{"compound": "Al2BP2As", "space_group": "I-4m2, no. 119", "method": "HSE12", "theoretical largest spacing between adjacent energy levels near the Fermi level [eV]": 1.675, "theoretical HOMO-LUMO gap [eV]": 1.675}
{"compound": "Fr2NiCl6", "space_group": "Fm-3m, no. 225", "system": "V_Cl^0, 36-atom simulation cell", "method": "r2SCAN+rVV10", "theoretical largest spacing between adjacent energy levels near the Fermi level [eV]": 0.665, "theoretical HOMO-LUMO gap [eV]": 0.665}
{"compound": "CdZn7SeTe7", "space_group": "P1, no. 1", "system": "Bi_Te (site 2 of 7), substitution level 1/14", "method": "DFT (LDA)", "theoretical largest spacing between adjacent energy levels near the Fermi level [eV]": 0.303, "theoretical HOMO-LUMO gap [eV]": 0.000}
{"compound": "Pb2Sn3HgS6", "space_group": "P1, no. 1", "system": "Hg_Pb^0 (site 2 of 2), 36-atom simulation cell", "method": "DFT-HSE06", "theoretical largest spacing between adjacent energy levels near the Fermi level [eV]": 0.749, "theoretical HOMO-LUMO gap [eV]": 0.749}
{"compound": "W2Mo3S5Se5", "space_group": "Cm, no. 8", "method": "r2SCAN+D3(BJ)", "theoretical largest spacing between adjacent energy levels near the Fermi level [eV]": 1.028, "theoretical HOMO-LUMO gap [eV]": 1.028}
{"compound": "Sc4In2AlN7", "space_group": "C2/m, no. 12", "system": "V_N^0 (next to 2 Al, 2 In and 2 Sc), 42-atom simulation cell", "method": "DFT-HSE06", "theoretical largest spacing between adjacent energy levels near the Fermi level [eV]": 1.258, "theoretical HOMO-LUMO gap [eV]": 0.000}
{"compound": "MgCdHgTe3", "space_group": "P-4m2", "system": "V substituting for Cd, 1 in 4", "method": "DFT-HSE06", "theoretical largest spacing between adjacent energy levels near the Fermi level [eV]": 0.737, "theoretical HOMO-LUMO gap [eV]": 0.737, "net magnetic moment of the simulation cell (spin only) [μB]": 3, "largest local spin magnetic moment μ_spin [μB]": 2.610}
{"compound": "Zn5SSe4", "space_group": "I-4", "method": "DD-PBE0", "theoretical largest spacing between adjacent energy levels near the Fermi level [eV]": 2.564, "theoretical HOMO-LUMO gap [eV]": 2.564, "experiment": "ZnS0.2Se0.8 (P63mc): band gap = 2.84 eV (nanostructure, UV-vis absorption edge)"}
{"compound": "germanium carbide", "space_group": "P3m1, no. 156", "system": "Sb_Ge (site 5 of 5), doped with 5% antimony", "method": "MS2", "theoretical largest spacing between adjacent energy levels near the Fermi level [eV]": 1.868, "theoretical HOMO-LUMO gap [eV]": 0.000}
{"compound": "chromium dinitride", "space_group": "P6_3/mmc, no. 194", "method": "DFT-r2SCAN", "theoretical largest spacing between adjacent energy levels near the Fermi level [eV]": 0.749, "theoretical HOMO-LUMO gap [eV]": 0.749}
{"compound": "ilmenite-type ZnSnO3", "space_group": "R-3", "system": "Pt substituting for Zn, 1 in 8", "method": "DFT-HSE06", "theoretical largest spacing between adjacent energy levels near the Fermi level [eV]": 1.355, "theoretical HOMO-LUMO gap [eV]": 1.355, "experiment": "undoped ZnSnO3 (R-3): optical gap = 3.7 eV (at an unstated temperature, by optical absorption)"}
{"compound": "GaS", "space_group": "R-3m", "system": "Ir substituting for Ga, 1 in 14", "method": "HSE06+D3(BJ)", "theoretical largest spacing between adjacent energy levels near the Fermi level [eV]": 1.447, "theoretical HOMO-LUMO gap [eV]": 1.447, "net magnetic moment of the simulation cell (spin only) [μB]": 2, "largest local spin magnetic moment μ_spin [μB]": 0.948, "experiment": "GaS (3-layer polytype, R-3m): band gap = 2.55 eV (film, room-temperature photoluminescence)"}
{"compound": "Ag2GaBSe4", "space_group": "I-4", "system": "Al substituting for Ga, 1 in 4", "method": "DFT-HSE06", "theoretical largest spacing between adjacent energy levels near the Fermi level [eV]": 2.047, "theoretical HOMO-LUMO gap [eV]": 2.047}
{"compound": "Li2MgMnF6", "space_group": "R3", "system": "neutral Mg-on-Mn antisite, 40-atom cell", "method": "DFT-r2SCAN", "theoretical largest spacing between adjacent energy levels near the Fermi level [eV]": 4.141, "theoretical HOMO-LUMO gap [eV]": 4.141}
{"compound": "MgGa2SnO6", "space_group": "R3, no. 146", "method": "r2SCAN50", "theoretical largest spacing between adjacent energy levels near the Fermi level [eV]": 7.756, "theoretical HOMO-LUMO gap [eV]": 7.756}
{"compound": "zinc dibromide", "space_group": "P4_2/nmc, no. 137", "method": "HSE06+D3(BJ)", "theoretical largest spacing between adjacent energy levels near the Fermi level [eV]": 4.306, "theoretical HOMO-LUMO gap [eV]": 4.306}
{"compound": "BeAg2SiSe4", "space_group": "I-4, no. 82", "system": "Co_Ag (site 1 of 2), substitution level 1/10", "method": "DFT-PBEsol", "theoretical largest spacing between adjacent energy levels near the Fermi level [eV]": 0.376, "theoretical HOMO-LUMO gap [eV]": 0.000}
{"compound": "Ba2WO5", "space_group": "Pnma, no. 62", "system": "tungsten-site vanadium, substitution level 1/4", "method": "M05-2X", "remark": "doubtful", "theoretical largest spacing between adjacent energy levels near the Fermi level [eV]": 4.391, "experiment": "undoped Ba2WO5 (Pnma): band gap = 3.9 eV (powder, UV-vis diffuse reflectance)"}
{"compound": "Ga2Al2NP3", "space_group": "P1, no. 1", "system": "V_P^0 (site 2 of 3), 32-atom simulation cell", "method": "DD-r2SCANH", "remark": "doubtful: a hybrid seldom loses a moment, so this one has probably kept a false state from its start", "theoretical largest spacing between adjacent energy levels near the Fermi level [eV]": 1.221, "theoretical HOMO-LUMO gap [eV]": 0.000, "net magnetic moment of the simulation cell (spin only) [μB]": 0.000, "largest local spin magnetic moment μ_spin [μB]": 0.000}
{"compound": "HfGeSi2O8", "space_group": "Immm, no. 71", "system": "Si_Hf^0, 48-atom simulation cell", "method": "DFT-r2SCAN", "theoretical largest spacing between adjacent energy levels near the Fermi level [eV]": 3.266, "theoretical HOMO-LUMO gap [eV]": 3.266}
{"compound": "CuZn2GaTe4", "space_group": "I-42m, no. 121", "system": "Br_Te, substitution level 1/16", "method": "DFT-PBEsol", "theoretical largest spacing between adjacent energy levels near the Fermi level [eV]": 0.372, "theoretical HOMO-LUMO gap [eV]": 0.000}
{"compound": "Tl2GeSe3", "space_group": "P-1, no. 2", "method": "DFT-HSE06", "theoretical largest spacing between adjacent energy levels near the Fermi level [eV]": 1.887, "theoretical HOMO-LUMO gap [eV]": 1.887, "experiment": "band gap = 1.7 eV (triclinic)"}
{"compound": "langasite-type Sr3Fe3Si2NbO14", "method": "DFT-HSE06", "remark": "not the ground state", "theoretical largest spacing between adjacent energy levels near the Fermi level [eV]": 3.741, "theoretical HOMO-LUMO gap [eV]": 3.741, "largest local spin magnetic moment μ_spin [μB]": 4.011, "experiment": "ordered moment = 3.87 μB (for Fe, 1.8 K, neutron powder diffraction)"}
{"compound": "tetragonal scheelite bismuth orthovanadate", "system": "P_Bi, substitution level 1/4", "method": "DFT-PBEsol", "theoretical largest spacing between adjacent energy levels near the Fermi level [eV]": 1.650, "theoretical HOMO-LUMO gap [eV]": 1.650}
{"compound": "Li2ZnGeSe4", "space_group": "Pc", "system": "Ni substituting for Li (site 1 of 2), 1 in 8", "method": "DFT-HSE06", "theoretical largest spacing between adjacent energy levels near the Fermi level [eV]": 1.864, "theoretical HOMO-LUMO gap [eV]": 1.864, "net magnetic moment of the simulation cell (spin only) [μB]": 1, "largest local spin magnetic moment μ_spin [μB]": 0.973, "experiment": "undoped Li2ZnGeSe4 (monoclinic, Pc): band gap = 1.86 eV"}
{"compound": "RbHgGaF6", "space_group": "P312, no. 149", "system": "F_i^0, 27-atom simulation cell", "method": "DFT-HSE06", "theoretical largest spacing between adjacent energy levels near the Fermi level [eV]": 4.463, "theoretical HOMO-LUMO gap [eV]": 0.273, "net magnetic moment of the simulation cell (spin only) [μB]": 1, "largest local spin magnetic moment μ_spin [μB]": 0.507}
{"compound": "MgCd5S6", "space_group": "P3m1, no. 156", "system": "Te_S (site 2 of 6), substitution level 1/18", "method": "DFT-r2SCAN", "theoretical largest spacing between adjacent energy levels near the Fermi level [eV]": 1.534, "theoretical HOMO-LUMO gap [eV]": 1.534}
{"compound": "YInSe2", "space_group": "R-3m, no. 166", "method": "DFT-HSE06", "theoretical largest spacing between adjacent energy levels near the Fermi level [eV]": 1.276, "theoretical HOMO-LUMO gap [eV]": 1.276}
{"compound": "CsLi2Br3", "space_group": "P-4m2, no. 115", "method": "DFT-HSE06", "theoretical largest spacing between adjacent energy levels near the Fermi level [eV]": 5.771, "theoretical HOMO-LUMO gap [eV]": 5.771}
{"compound": "CuPS3", "space_group": "P4_2/mnm, no. 136", "method": "HSEsol", "theoretical largest spacing between adjacent energy levels near the Fermi level [eV]": 2.260, "theoretical HOMO-LUMO gap [eV]": 2.260, "experiment": "band gap = 2.2 eV (298 K, UV-vis diffuse reflectance)"}
{"compound": "layered lithium niobite", "system": "niobium-site vanadium, substitution level 1/8", "method": "DFT-HSE06", "theoretical largest spacing between adjacent energy levels near the Fermi level [eV]": 1.961, "theoretical HOMO-LUMO gap [eV]": 1.961}
{"compound": "Cd3ZnSTe3", "space_group": "Amm2, no. 38", "system": "V_Te^0 (next to 4 Cd), 32-atom simulation cell", "method": "DFT-HSE06", "theoretical largest spacing between adjacent energy levels near the Fermi level [eV]": 1.732, "theoretical HOMO-LUMO gap [eV]": 1.732}